Formula & Symmetry & System & Functional & Remark & Result & experiment \\
\hline
wurtzite-stannite Cu2HgGeS4 & - & pressure: 12 GPa & r²SCANh & - & calculated smallest direct gap 1.507 eV & Cu2HgGeS4 (high-temperature orthorhombic, Pmn21) at ambient pressure: band gap 1.6 eV \\
TaNbN2 & Pmma & - & WC & - & density of states within about 0.2 eV of the Fermi level 0.192 states/eV per atom & - \\
Rb4IrS4 & C2/m & - & vdW-DF-cx & not the ground state; doubtful: it includes the strain energy of another functional's geometry & formation energy -0.9 eV/atom & - \\
RbGeCl3 & R-3 & - & GW (G0W0@r²SCAN) & - & calculated smallest direct gap 6.902 eV & RbGeCl3 (P21/m): optical gap 3.9 eV (powder, UV-visible absorption edge) \\